Calculated properties

Q: What does HSE06@PBE give for an ultrathin sheet of ordered In0.75Ga0.25Te (uniaxial strain εxx = -0.75%, x ∥ shortest lattice vector)?
A: The VBM depth below vacuum is 5.73 eV.

Task: estimate the r²SCAN-L result for tetragonal Ba2Mn2O5 in P4/mmm (remark: not the ground state).
Answer: magnetic moment 0.87 μB/atom

Task: estimate the SevenNet-0 (machine-learned potential) result for hexagonal CrV2WN4 in P-6m2 (P-6m2 ordered phase, 9% dissimilar pairs).
Answer: mean atomic volume 9.1 Å3/atom

Experimentally, Al2Se3 (Cc) has a volume of 24.63 Å³/atom (diffraction).
Q: What does PET-OMat-S (machine-learned potential) give for Al2Se3 in C2/c?
A: The mean atomic volume is 21.8 Å3/atom.